DFT results

Ta4WNbC6 (P3m1) by DFT-PBEsol => density of states within about 0.4 eV of the Fermi level 0.354 states/eV per atom
TiVSiGe (Pm), -1.6% isotropic strain within the (010) plane by DFT-PBEsol => volume 13.9 Å³ per atom
Au2ZnSnSe4 (Aem2) by DFT-r2SCAN (remark: doubtful: it includes the strain energy of another functional's geometry) => energy relative to the I-4 order 50.88 meV/atom
HfSnSe4, atomically thin sheet by PET-MAD-S 1.6 (machine-learned potential) => lowest optical phonon at the zone centre (negative if imaginary) 48.74 cm⁻¹
Al2PAs (R3m) by DFT-PBE => hole mass (harmonic mean over directions) 0.285 m_e
In5ScN6 (Pmm2) by MACE-MPA-0 (machine-learned potential) => lowest optical phonon at the zone centre (negative if imaginary) 58.69 cm⁻¹
LiCl (P63mc) by DFT-PBEsol => density 1.749 g/cm³, mean distance to the nearest neighbour 2.355 Å, lattice constant a 3.882 Å, lattice constant c 6.167 Å, mean distance from the Li site to its 4 nearest neighbours 2.356 Å; vs expt.: LiCl (P63mc): a = 3.852, c = 6.118 Å (film, 223 K, powder X-ray diffraction); LiCl (rock salt, Fm-3m): density 2.068 g/cm³ (295 K, X-ray density)
Mn2Pd3Ag3 (I4mm) by SevenNet-l3i5 (machine-learned potential) => formation energy -0.08 eV per atom
KLaHf2O6 (P4/mmm), at 6 GPa by PBEsol+D3(BJ)-ATM (remark: without LO-TO splitting) => highest zone-center phonon 829 cm⁻¹
BaPt5 (P6/mmm) by SCAN => computed band gap 0.00 eV
HfZr2SiO8 (P-42m), pressurized to 7.5 GPa by DFT-PBEsol => electron effective mass 1.86 electron masses
BN (Fmm2), +2.4% biaxial strain in the (010) plane by GFN1-xTB (tight binding) => lowest optical phonon at the zone centre (negative if imaginary) 654.9 cm⁻¹
Cs2ClBr (P4mm) by PET-OMAD-S (machine-learned potential) (remark: without LO-TO splitting) => highest zone-center phonon 140 cm⁻¹
CuPt-ordered Ga2AsSb (R3m), +3% uniaxial strain along [0001], other dimensions held by DFT (LDA) (remark: doubtful) => density of states within about 0.2 eV of the Fermi level 0.042 states/eV per atom
ε-W2C by DFT-PBE => lattice constant a 5.253 Å, lattice constant c 4.768 Å, density 16.60 g/cm³, mean distance to the nearest neighbour 2.112 Å; vs expt.: a = 5.184, c = 4.721 Å (ε-Fe2N type, powder, quenched from 2370-2670 K, neutron diffraction); W2C (hexagonal close-packed, P63/mmc): density 17.2 g/cm³ (directly measured density)
WReS2Te2 (P-6m2) by DFT (LDA) => density of states within about 0.2 eV of the Fermi level 0.382 states/eV per atom
rutile GeO2 (P42/mnm), started as rutile by DFT-PBE => density 5.937 g/cm³, mean distance to the nearest neighbour 1.901 Å, lattice constant a 4.486 Å, lattice constant c 2.908 Å, shortest distance from Ge to another atom 1.901 Å; vs expt.: density 6.279 g/cm³ (rutile structure, 298 K), a = 4.39, c = 2.86 Å (rutile)
V2WCN2 (Pm) by DFT-PBEsol => density of states within about 0.2 eV of the Fermi level 0.297 states/eV per atom
zinc-blende CdSe (F-43m) by PBE+D3(BJ) (remark: without LO-TO splitting) => highest zone-center phonon 167 cm⁻¹; vs expt.: zone-centre TO phonon 169 cm⁻¹ (zincblende, 300 K)
AlGa3N4 (P3m1) by PBE0@PBE => computed smallest direct gap 4.337 eV; vs expt.: AlGa3N4 (alloy, P63mc): band gap 3.95 eV (film, 106 nm, 300 K, spectroscopic ellipsometry)
In2SSe2 (P3m1), pressurized to 3 GPa by r2SCAN+D4 => computed smallest direct gap 0.915 eV
W2Se3Te (P-6m2), P3m1 ordered phase, 15% dissimilar pairs by PBE+D3(BJ) => volume 20.9 Å³ per atom
KF (Fm-3m), -1% uniaxial strain along [001] by r2SCAN+D3(BJ)-ATM => static dielectric constant 5.2; vs expt.: unstrained KF (NaCl type, Fm-3m): static permittivity 5.5 (infrared reflectivity oscillator fit)
WTi2VS8 (Cmm2), +3.6% isotropic strain within the (001) plane by GFN1-xTB (tight binding) (remark: doubtful: it relaxed to a cell whose proportions differ from the given one's by over 8%) => density of states within about 0.4 eV of the Fermi level 1.378 states/eV per atom, energy relative to the unstrained cell 20.16 meV/atom, mean in-plane stress, positive in tension 4.670 GPa